First-principles data

rVV10 predicts that germanium monoxide (GeO) (space group P21/m) has a max. Γ phonon freq. (computed cell) of 458.8 cm-1. DFT (r2SCAN) gives CaMgTe2 (space group P4/mmm) a density ρ of 4.466 g/cm^3, an average distance from each atom to its closest neighbor of 3.095 angstrom, an average distance between Ca and its 6 nearest neighbours of 3.097 angstrom and an average distance between Mg and its 6 nearest neighbours of 3.097 angstrom. rigid-ion Morse (force field) gives ZrSiO4 (space group P63mc) a lowest zone-centre optic mode frequency (negative when imaginary) of 13.27 cm-1. PET-OMat-S (machine-learned potential) predicts that In2Ga2PSbN2 (space group Pm) has a ΔEf of 0.03 eV/atom. DFT (r2SCAN) predicts that Mg2CdZnSe4 (space group Cm) (remark: without LO-TO splitting) has a top zone-centre optical mode of 299 cm-1. rev-vdW-DF2 predicts that ordered Ta0.5Nb0.5Pd (space group P4mm) has a N(E) within ~0.2 eV of EF of 0.738 states/eV per atom and a ⟨vF⟩ of 3.738 10⁵ m/s. r2SCAN+SOC predicts that Rb4HgP2 (space group R-3m) has a ΔEf of -0.49 eV/atom. WC predicts that LiRhGa2 (space group Fm-3m) has a calculated band gap of 0.00 eV. Measurements on LiRhGa2 (Fm-3m) find a band gap of 0 eV (a metal, no gap). DFT (PBEsol) gives Ti4Ru (space group I4/m) a N(E) within ~0.2 eV of EF of 1.324 states/eV per atom. PET-OMAD-S (machine-learned potential) predicts that Zn2AlPN4 (space group I-4) has a cell volume per atom of 10.4 A^3/atom. r2SCAN+D3(BJ) gives 1T-titanium ditelluride (space group P-3m1) a lowest zone-centre optic mode frequency (negative when imaginary) of 103.5 cm-1. r2SCAN+D3(BJ) predicts that ordered Nb2Te0.5S0.5 (space group Imma) has a N(E) within ~0.4 eV of EF of 0.582 states/eV per atom, a max. Γ phonon freq. (computed cell) of 318.4 cm-1 and an excess enthalpy over a mechanical mixture of P4/nmm Nb2Te and P4/nmm Nb2S of 3.566 meV per atom. hybrid DFT (HSE06) predicts that LiCa4B3N6 (space group Im-3m) has a calculated band gap of 3.34 eV. r2SCAN+D3(BJ) gives HfZrPtS6 (space group P3m1) (+1.5% biaxial strain parallel to (0001)) a length of lattice vector a of 3.663 angstrom, a c-axis lattice parameter of 16.74 angstrom, a density ρ of 5.611 g/cm^3, an average distance from each atom to its closest neighbor of 2.508 angstrom, a distance from hafnium to the closest atom in its first coordination shell of 2.547 angstrom and a longest Hf–X distance (X = first-shell neighbor) of 2.548 angstrom. MACE-MPA-0 (machine-learned potential) gives Zr5Zn (space group P-62m) (+0.75% shear deformation between [1-100] and [11-20]) a lowest zone-centre optic mode frequency (negative when imaginary) of 69.02 cm-1. HISS gives KAg3ZrSe4 (space group P-43m) (uniaxial [110] strain of +1.6%) a calculated band gap of 2.43 eV. hybrid DFT (HSE06) gives Ti3O (space group Cmcm) a calculated band gap of 0.00 eV. DFT (PBEsol) predicts that K3NaN4Br2 (space group Cm) has a bulk modulus of 18 GPa. DFT (PBEsol) predicts that aluminum telluride (Al2Te3) (space group I41md) has a calculated minimum vertical band gap of 1.857 eV. Experiment gives Al2Te3 (hexagonal, P63mc) a band gap of 2.2 eV. hybrid DFT (HSE06) gives Si5C (space group P3m1) a N(E) within ~0.2 eV of EF of 0.015 states/eV per atom. DFT (r2SCAN) gives CdSnSTe (space group Pmm2) a calculated band gap of 0.00 eV. DFT (PBEsol) gives bismuth niobate (BiNbO4) (space group C2/c) (-2% biaxial strain parallel to (001)) (remark: without LO-TO splitting) a top zone-centre optical mode of 739 cm-1. Measurements on unstrained BiNbO4 (Pnna) find a highest zone-centre phonon of 894 cm⁻¹ (powder, Raman scattering at room temperature). r2SCAN-L predicts that MgSi (space group Pnma) has a cell volume per atom of 18.6 A^3/atom. DFT (PBEsol) predicts that TlInCl3 (space group R3) (+1.5% biaxial strain parallel to (0001)) has a length of lattice vector a of 7.664 angstrom, a c-axis lattice parameter of 18.31 angstrom, a density ρ of 4.551 g/cm^3, an average distance from each atom to its closest neighbor of 2.711 angstrom, a distance from chlorine to the closest atom in its first coordination shell of 2.518 angstrom and a longest Cl–X distance (X = first-shell neighbor) of 2.558 angstrom. DFT (r2SCAN) predicts that Cs3KPt2H4 (space group P-4m2) has a calculated minimum vertical band gap of 1.993 eV. hybrid DFT (HSE06) gives MgBe4S2Se3 (space group R3m) a calculated minimum vertical band gap of 4.620 eV. MACE-MPA-0+D3(BJ) (machine-learned potential) gives In2LuAlSe5S (space group P1) a ΔEf of -0.93 eV/atom. hybrid DFT (HSE06) gives SrAg5 (space group P6/mmm) (-1.5% biaxial strain parallel to (11-20)) a calculated band gap of 0.00 eV. DFT (PBEsol) predicts that CsPb2F5 (space group I4/mmm) (uniaxial [100] strain of -0.8%) has a static εr of 17.2. DFT-LDA predicts that CaMgAsCl (space group R-3m) (under 6 GPa) has a lowest zone-centre optic mode frequency (negative when imaginary) of 93.89 cm-1. CAM-B3LYP gives Na4H2O2BrCl (space group Pm) (uniaxial [010] strain of -3%) a cell volume per atom of 15.9 A^3/atom. PBEsol+D3 gives ZnSb2Te (space group R3m) a cell volume per atom of 29.6 A^3/atom.